DFT results

According to DFT-LDA, RuIr in R3̄m has a volume of 13 Å³/atom.
According to DFT (PBEsol), Ti₂CS MAX phase has a volume of 12 Å³/atom. When Ti2CS (P63/mmc) is measured, the volume is 12.49 Å³/atom (diffraction).
At the r2SCAN meta-GGA level, hexagonal ReB₂ (under 4 GPa) shows a volume of 9 Å³/atom. Measurements on ReB2 (P63/mmc) at ambient pressure find a volume of 9.08 Å³/atom (diffraction).
According to PET-MAD-S 1.6 (machine-learned potential), Ti₂MoRu in P4/mmm has a volume of 15 Å³/atom.
At the DFT-LDA level, L21 ScPd₂Ga shows a volume of 15 Å³/atom. In the lab, it shows a volume of 15.97 Å³/atom (diffraction).
According to PBE+D4, Ba₂BeN₂ in I4/mmm has a volume of 20 Å³/atom.
At the DFT (PBE) level, rock-salt LaSe in Fm-3m (+1.5% biaxial strain in the (001) plane) shows a volume of 29 Å³/atom. In the lab, unstrained LaSe (Fm-3m) shows a volume of 27.82 Å³/atom (diffraction).
At the r2SCAN meta-GGA level, Ti2CSn MAX phase in P63/mmc (+2% uniaxial strain along [0001]) shows a volume of 15 Å³/atom.
According to DFT-LDA, rock-salt ScN in Fm3̄m has a volume of 11 Å³/atom. Experiment gives ScN (Fm-3m) a volume of 10.94 Å³/atom (diffraction).
At the DFT (PBEsol) level, α-ZrSi in Pnma shows a volume of 17 Å³/atom. As measured, it has a volume of 17.41 Å³/atom (diffraction).
According to DFT (PBE), rock-salt ZrC in Fm-3m has a volume of 13 Å³/atom. Experiment gives it a volume of 12.98 Å³/atom (298 K, diffraction).
According to PBE+U, MgZn2O3 in P3m1 (+1% uniaxial strain along [0001]) has a volume of 12 Å³/atom.
According to r2SCAN meta-GGA, TaSb₂ in I4/mcm has a volume of 22 Å³/atom.
According to r2SCAN meta-GGA, body-centered cubic Li has a volume of 21 Å³/atom. In the lab, it shows a volume of 21.05 Å³/atom (20 K, diffraction).
According to DFT-LDA, NbO in Pm3̄m (under 1.5 GPa) has a volume of 12 Å³/atom. In the lab, NbO (Pm-3m) at ambient pressure shows a volume of 12.44 Å³/atom (diffraction).
At the DFT (PBEsol) level, Ba3CdO4 in Pm-3m shows a volume of 19 Å³/atom.
At the MACE-MPA-0 (machine-learned potential) level, Nb3Ni in Pm-3m shows a volume of 16 Å³/atom.
According to MS2, YPbS₂ in P4/mmm has a volume of 24 Å³/atom.
According to revTPSS, CaZn2P2 in P-3m1 has a volume of 19 Å³/atom. Experimentally, it has a volume of 19.31 Å³/atom (diffraction).
At the r2SCAN meta-GGA level, VMoC in I-4m2 shows a volume of 12 Å³/atom.
According to non-SCC DFTB (tight binding), zinc-blende BN (under biaxial strain of -2% in the (111) plane) has a volume of 6 Å³/atom. Experimentally, unstrained BN (F-43m) has a volume of 5.91 Å³/atom (diffraction).
At the PET-OMAD-S (machine-learned potential) level, HfTi3Ni4Sn4 in P-43m shows a volume of 17 Å³/atom.
According to MACE-MPA-0 (machine-learned potential), fcc Cu (under 4 GPa) has a volume of 12 Å³/atom. When Cu (Fm-3m) at ambient pressure is measured, the volume is 11.83 Å³/atom (diffraction).
According to DFT (PBE), ferroelectric LiTaO₃ has a volume of 11 Å³/atom. Measurements on it find a volume of 10.57 Å³/atom (293 K, diffraction).
At the DFT (PBEsol) level, cubic BAs in F4̄3m (under 12 GPa) shows a volume of 13 Å³/atom. When BAs (F-43m) at ambient pressure is measured, the volume is 13.63 Å³/atom (diffraction).
According to DFT (PBEsol), hexagonal TiB₂ has a volume of 8 Å³/atom. In experiments on it, the volume is 8.55 Å³/atom (diffraction).
At the optB86b-vdW level, zinc-blende SiGe (under 0.5 GPa) shows a volume of 21 Å³/atom.
According to DFT (PBE), TiMoSi in P3m1 has a volume of 16 Å³/atom.
According to DFT (PBEsol), CsCl-type RuAl has a volume of 13 Å³/atom. Measurements on it find a volume of 13.39 Å³/atom (diffraction).
According to DFT-LDA, cubic Mg₂Ge (under 3 GPa) has a volume of 20 Å³/atom.
At the DFT (PBE) level, TaWSi4 in P4/mmm shows a volume of 14 Å³/atom.
According to PBE+D3, hexagonal Li₃P (under biaxial strain of +1% in the (112̄0) plane) has a volume of 14 Å³/atom. When unstrained Li3P (P63/mmc) is measured, the volume is 14.63 Å³/atom (167 K, diffraction).